DFT results

crystal	symmetry	case	theory	remark	result	lab value
BaAlGeH	P3m1	-	CHGNet 0.3.0 (machine-learned potential)	-	volume 22.0 Å³ per atom	volume = 21.32 Å³/atom (300 K, diffraction)
orthorhombic ordered Sc₀.₂₅In₀.₅Al₀.₂₅N	Cmmm	-	PET-OMAD-S (machine-learned potential)	without LO-TO splitting	highest zone-center phonon 636 cm⁻¹	-
monoclinic NiP₂	-	+1.6% biaxial strain in the (100) plane	PW91	-	volume 15.2 Å³ per atom	unstrained NiP2 (C2/c): volume = 14.50 Å³/atom (diffraction)
trigonal HfSSe	P3m1	-	PET-OMAD-S+D3(BJ) (machine-learned potential)	-	formation energy -1.51 eV per atom	-
NbTi3C4	R-3m	+2% biaxial strain in the (0001) plane	r²SCAN	-	density of states within about 0.2 eV of the Fermi level 0.226 states/eV per atom	-
monoclinic TaVSe₅	Pm	-	PBE	-	density 4.397 g/cm³; mean distance to the nearest neighbour 2.348 Å; lattice constant a 7.462 Å; lattice constant b 4.029 Å; lattice constant c 7.997 Å; β of the conventional cell 100.1 °	-
rutile (TiO₂)	-	-0.5% biaxial strain in the (001) plane	GFN1-xTB (tight binding)	-	energy relative to the unstrained cell 0.363 meV/atom; mean in-plane stress, positive in tension -1.259 GPa	-
tetragonal ordered Ta₀.₅Nb₀.₅Se₄	P422	-	PBE	-	elastic constant C33 127.1 GPa; elastic constant C44 25.21 GPa	-